{"compound": "GeSi", "space_group": "Pmma", "system": "aluminum at the silicon position, 1/16 substitution", "method": "PBEsol", "lattice parameter a [Å]": 3.936, "lattice constant b [Å]": 3.943, "cell parameter along the c axis [Å]": 5.568, "avg. dopant–NN distance (4 neighbors) [Å]": 2.444, "ΔV_atom/V_atom [%]": 0.775}
{"compound": "CoNi2Si6", "space_group": "I4/mmm", "method": "r2SCAN", "ΔHf [eV atom⁻¹]": -0.42}
{"compound": "Al3GaInN5", "space_group": "R3m", "system": "mercury at the indium position, 1/4 substitution", "method": "SevenNet-0 (machine-learned potential)", "energy of substitution [eV]": 2.81}
{"compound": "orthorhombic tridymite (SiO2)", "space_group": "C2221", "system": "(110) surface, 4.4 Å film", "method": "PBE+D3(BJ)", "remark": "doubtful: it includes the strain energy of another functional's geometry", "surface energy [J m⁻²]": 0.63, "measured": "SiO2 (amorphous): mean surface energy = 0.26 J/m² (296 K, total surface energy, anhydrous, heat of solution)"}
{"compound": "Mo3O12W", "space_group": "Cm", "method": "PBE", "remark": "doubtful: it includes the strain energy of another functional's geometry", "ΔHf [eV atom⁻¹]": -1.94}
{"compound": "AlAsGa5P5", "space_group": "Pm", "system": "germanium at the gallium position (site 1 of 5), 1/10 substitution", "method": "PBE+D3(BJ)", "remark": "doubtful: it includes the strain energy of another functional's geometry", "energy of substitution [eV]": 1.52}
{"compound": "scandium oxysulfide (Sc2O2S)", "space_group": "P63/mmc", "method": "HSE06", "calculated maximum bandgap in the neighbourhood of the Fermi energy [eV]": 3.259, "calculated HOMO-LUMO gap [eV]": 3.259}
{"compound": "molybdenum phosphide (MoP)", "space_group": "P-6m2", "system": "(11-20) surface plane, d_slab = 4.8 Å", "method": "rev-vdW-DF2", "remark": "doubtful: it includes the strain energy of another functional's geometry", "surface energy [J m⁻²]": 2.58}
{"compound": "lithium bismuthide (Li3Bi)", "system": "thin film exposing the (0001) face, ca. 8 Å thick, outermost lithium exchanged for potassium", "method": "PBE", "WF [eV]": 1.78}
{"compound": "CaH8Mg3", "space_group": "Immm", "system": "neutral magnesium vacancy defect (site 2 of 2), periodic cell with 24 atoms", "method": "r2SCAN", "avg. 1NN radial relaxation around the defect (+ outward, − inward) [Å]": -0.122, "max. displacement of host atoms [Å]": 0.832}
{"compound": "AlCuInNi", "space_group": "I4/mmm", "method": "PBEsol", "remark": "doubtful: it includes the strain energy of another functional's geometry", "ΔHf [eV atom⁻¹]": -0.18}
{"compound": "PtNi3", "system": "(111) film, about 8 Å thick, with Ge for the outermost Pt", "method": "PBE", "magnetization M [μB/atom]": 0.39}
{"compound": "CaCoMnP2", "space_group": "I-4m2", "system": "(100) surface plane, d_slab = 5.7 Å", "method": "rev-vdW-DF2", "remark": "doubtful", "calculated bandgap [eV]": 0.00}
{"compound": "NbO8TaY2", "space_group": "C2", "system": "neutral yttrium vacancy defect (site 2 of 2), periodic cell with 24 atoms", "method": "PBEsol", "avg. 1NN radial relaxation around the defect (+ outward, − inward) [Å]": 0.143, "max. displacement of host atoms [Å]": 0.297}
{"compound": "C5GeSi6", "space_group": "Pmm2", "method": "SCAN", "DOS within ~0.4 eV of EF [states/eV per atom]": 0.074}
{"compound": "HfN3Ti2", "space_group": "I4/mmm", "system": "(110) surface plane, d_slab = 6.5 Å", "method": "PET-MAD-S 1.6 (machine-learned potential)", "surface energy [J m⁻²]": 1.41}
{"compound": "ScAl2N3", "space_group": "P63mc", "system": "C substituting for N (next to 3 Al and 1 Sc), 4.17% C", "method": "PBE", "net spin magnetization integrated over the cell [Bohr magnetons]": 1, "maximum local spin moment [Bohr magnetons]": 0.324}
{"compound": "Hf3S4Se4Zr", "space_group": "P3m1", "method": "PBE+D3(BJ)", "lattice parameter a [Å]": 7.333, "cell parameter along the c axis [Å]": 5.917}
{"compound": "anatase-type zirconia", "method": "PBEsol", "lattice parameter a [Å]": 4.000, "cell parameter along the c axis [Å]": 10.65, "crystallographic density Dx [g/cm^3]": 4.804, "mean NN distance [Å]": 2.066, "closest atom–atom distance [Å]": 2.066, "measured": "ZrO2 (baddeleyite, P21/c): density = 5.826 g/cm³"}
{"compound": "zirconium disulfide (ZrS2)", "space_group": "P21/c", "method": "PBE0@PBE", "calculated bandgap [eV]": 2.20, "measured": "ZrS2 (C6, P-3m1): band gap = 1.68 eV (indirect)"}
{"compound": "Co5Ge4La4Mn3", "space_group": "R3m", "method": "PET-OMat-S (machine-learned potential)", "K0 [GPa]": 76}
{"compound": "Pb2SSe", "space_group": "R-3m", "method": "LDA", "remark": "doubtful: it includes the strain energy of another functional's geometry", "ΔHf [eV atom⁻¹]": -0.59}
{"compound": "zinc-blende cadmium oxide", "system": "(110) surface plane, d_slab = 3.6 Å", "method": "PBEsol", "calculated bandgap [eV]": 0.98, "measured": "CdO (Fm-3m): optical gap = 2.29 eV (polycrystal, direct, Burstein-shifted, electron concentration 0.9 to 1.6e20 cm-3, photocurrent quantum yield spectra)"}
{"compound": "Bi2SSeTe", "space_group": "R3m", "system": "2D sheet, 1-layer", "method": "HSE06@PBE", "calculated minimum direct energy gap [eV]": 1.913}
{"compound": "CrNbSe4", "space_group": "Pmn21", "system": "sheet, 2 layers", "method": "PBE", "WF [eV]": 5.15}
{"compound": "CuNiO4", "space_group": "Imma", "method": "PBEsol", "lattice parameter a [Å]": 5.510, "lattice constant b [Å]": 5.714, "cell parameter along the c axis [Å]": 8.088, "crystallographic density Dx [g/cm^3]": 4.857, "mean NN distance [Å]": 1.857, "closest atom–atom distance [Å]": 1.846}
{"compound": "CNZr3", "space_group": "R3c", "method": "PBEsol", "DOS within ~0.4 eV of EF [states/eV per atom]": 0.613}
{"compound": "CaNi2Si2", "space_group": "I4/mmm", "system": "(100) surface plane, d_slab = 4.0 Å", "method": "PBE", "DOS within ~0.2 eV of EF [states/eV per atom]": 0.811}
{"compound": "Ge2SbSc3Se4Te4", "space_group": "C222", "method": "PET-OMat-S (machine-learned potential)", "ΔHf [eV atom⁻¹]": -0.74}
{"compound": "monoclinic AlGaO3", "method": "HSE06@PBE", "calculated bandgap [eV]": 4.85, "measured": "AlGaO3 (alloy, R-3c): band gap = 6.45 eV (film, XPS energy-loss onset)"}
{"compound": "TaW2", "space_group": "Fmmm", "system": "(001) surface plane, d_slab = 20.2 Å", "method": "PBEsol", "DOS within ~0.2 eV of EF [states/eV per atom]": 0.547}
{"compound": "Li2ClF", "space_group": "P4/mmm", "method": "HSE06+D3(BJ)", "calculated minimum direct energy gap [eV]": 8.084}